Simulation summary

tetragonal spinel manganese orthotitanate, transition: Curie / HSE06 fit to orders / Curie-Weiss temperature from HSE06 energy mapping -271 K
SrV4O10 [P-1], transition: Curie / HSE06 fit to orders / Curie-Weiss temperature from HSE06 energy mapping 1 K
monoclinic sodium nickel oxide, transition: either / HSE06 fit to orders / Curie-Weiss temperature from HSE06 energy mapping 0.0 K; vs experiment: Curie-Weiss temperature = 36 K (from the magnetic susceptibility, on a powder)
murdochite-type Ni₆MnO₈, transition: Curie / HSE06 fit to orders / Curie-Weiss temperature from HSE06 energy mapping -324 K
thortveitite-type manganese pyrovanadate, transition: either / HSE06 fit to orders / Curie-Weiss temperature from HSE06 energy mapping 38 K